Computed values

formula & space group & case & expt. & functional & remark & result \\
\hline
Pt-Pd-Fe-Co compound Pt$_{2}$Pd$_{2}$Fe$_{3}$Co$_{3}$ & Pmm2 & (1,1) superlattice & - & OFR2 & doubtful: it includes the strain energy of another functional's geometry & ΔE$_{f}$ -0.03 eV atom⁻¹ \\
iridium platinum silicide (IrPtSi$_{2}$) & Pmc2$_{1}$ & (1,1) superlattice & - & vdW-DF-cx & doubtful: it includes the strain energy of another functional's geometry & ΔE$_{f}$ -0.74 eV atom⁻¹ \\
tantalum diselenide (TaSe$_{2}$) & R$\bar{3}$m & - & - & rev-vdW-DF2 & - & D(E) averaged from about 0.4 eV below to about 0.4 eV above E$_{F}$ 0.487 states/eV per atom \\
magnesium cadmium scandium nitride (MgCdScN) & P2/m & (3,3) superlattice & - & hybrid DFT (HSE06) & - & D(E) averaged from about 0.4 eV below to about 0.4 eV above E$_{F}$ 0.342 states/eV per atom \\
YInN & P3m1 & 2 + 2 superlattice & - & LAK & doubtful: it includes the strain energy of another functional's geometry & ΔE$_{f}$ -0.64 eV atom⁻¹ \\
TaTiIr2Rh2Zn2 & P-4m2 & 1 + 1 superlattice & - & PET-OMat-S (machine-learned potential) & - & cell volume per atom 14.7 Å³/atom \\
ytterbium platinum arsenide (YbPt$_{2}$As$_{2}$) & Fmmm & - & - & HSEsol & - & computed electronic band gap 0.00 eV \\
cesium rubidium zinc phosphide (CsRbZn$_{2}$P$_{2}$) & P$\bar{3}$m1 & - & - & DFT (r2SCAN) & - & CBM effective mass 0.40 m_e \\
Au-Cu-Ag-In compound Au$_{8}$CuAgIn$_{2}$ & Pmmm & (1,1) superlattice & - & hybrid DFT (HSE06) & - & ΔE$_{f}$ -0.10 eV atom⁻¹ \\
yttrium lutetium chromium oxide (YLuCr$_{2}$O$_{8}$) & Pmma & (2,2) superlattice & - & hybrid DFT (HSE06) & - & largest local spin magnetic moment μ$_{spin}$ 1.005 Bohr magnetons \\
Ag-Pd-Sn compound Ag$_{5}$Pd$_{5}$Sn$_{2}$ & Pmmm & (1,1) superlattice & - & LAK & - & cell volume per atom 18.4 Å³/atom \\
Fe-Co-Ni compound FeCoNi$_{2}$ & P4/mmm & - & - & TPSS & doubtful: it includes the strain energy of another functional's geometry & ΔE$_{f}$ -0.07 eV atom⁻¹ \\
calcium iridate (CaIrO$_{3}$) & Cmcm & - & band gap = 0.34 eV (post-perovskite, resistivity) & HSEsol & - & computed electronic band gap 0.00 eV \\
cadmium mercury tin selenide (CdHgSn$_{2}$Se$_{2}$) & Pmma & (2,2) superlattice & - & hybrid DFT (HSE06) & - & computed electronic band gap 0.00 eV \\
Rb$_{4}$ZnCdPbSn & Cm & - & - & DFT (PBEsol) & doubtful: the gap is so narrow that the bands may be inverted & CBM effective mass 0.33 m_e \\
strontium calcium rhodium oxide (SrCaRh$_{2}$O$_{2}$) & P$\bar{4}$m2 & (1,1) superlattice & - & DFT (PBEsol) & - & ΔE$_{f}$ -1.29 eV atom⁻¹ \\
Ge$_{2}$AsP & Amm2 & (1,1) superlattice & - & DFT (PBEsol) & - & cell volume per atom 18.7 Å³/atom \\
CaMnSbH & P4/nmm & - & - & OFR2 & not the ground state; doubtful: it includes the strain energy of another functional's geometry & ΔE$_{f}$ -0.49 eV atom⁻¹ \\
MnRh & Pm-3m & - & - & hybrid DFT (HSE06) & - & magnetic moment per atom 2.28 μB/atom \\
Mg-Pd compound MgPd$_{3}$ & Pmmn & - & - & DFT (r2SCAN) & - & D(E) averaged from about 0.4 eV below to about 0.4 eV above E$_{F}$ 0.742 states/eV per atom \\
tantalum niobium nitride (TaNbN$_{2}$) & Pbcm & (2,2) superlattice & - & DFT (r2SCAN) & - & mean interatomic distance between tantalum and its 6 nearest neighbouring atoms 2.198 angstrom \\
Ba-Sr-Hg-Sn compound BaSrHgSn & P4/mmm & (1,1) superlattice & - & PET-MAD-S 1.6 (machine-learned potential) & - & bulk elastic modulus 36 GPa \\
yttrium titanium oxide (Y$_{3}$TiO) & Pm$\bar{3}$m & - & - & DFT (PBEsol) & doubtful & magnetic moment per atom 0.15 μB/atom \\
ZrNbC & P3m1 & 3 + 3 superlattice & - & HSEsol & - & D(E) averaged from about 0.4 eV below to about 0.4 eV above E$_{F}$ 0.499 states/eV per atom \\
Sc-Ru-Li-Cu compound Sc$_{4}$Ru$_{2}$LiCu & P4/mmm & (1,1) superlattice & - & DFT (PBEsol) & - & Debye temperature (elastic) 354.3 K \\
MgAs2 & I4122 & - & - & DFT (r2SCAN) & - & C33 90.26 GPa; C44 27.17 GPa; ν (Hill average) 0.294 \\
AlB2-type CrB2 & P6/mmm & - & band gap = 0 eV (a metal, no gap) & HISS & - & computed electronic band gap 0.00 eV \\
Ba-Ca-Ag compound BaCaAg$_{4}$ & Pmma & (2,2) superlattice & - & DFT (r2SCAN) & - & mean interatomic distance between calcium and its 12 nearest neighbouring atoms 3.362 angstrom \\
Cr-Cu compound CrCu$_{3}$ & Pm$\bar{3}$m & - & - & PBEsol+DMFT & not the ground state & maximum dynamically screened moment of a d shell in the paramagnetic state 4.144 Bohr magnetons; largest instantaneous d-shell moment m$_{inst}$ 4.253 Bohr magnetons \\
Pd2Si & Fm-3m & - & - & PET-OMat-S (machine-learned potential) & - & bulk elastic modulus 157 GPa \\
barium strontium lead bromide (BaSrPb$_{2}$Br$_{2}$) & R$\bar{3}$m & (2,2) superlattice & - & SevenNet-l3i5 (machine-learned potential) & - & isotropic shear modulus μ (Hill approximation) 4.80 GPa; Young's modulus (Voigt–Reuss–Hill average) 13.50 GPa; C11 34.22 GPa; C12 27.02 GPa; C13 19.93 GPa; C33 24.54 GPa \\
strontium superoxide (SrO$_{4}$) & P2/m & - & - & DFT (r2SCAN) & - & D(E) averaged from about 0.4 eV below to about 0.4 eV above E$_{F}$ 1.056 states/eV per atom \\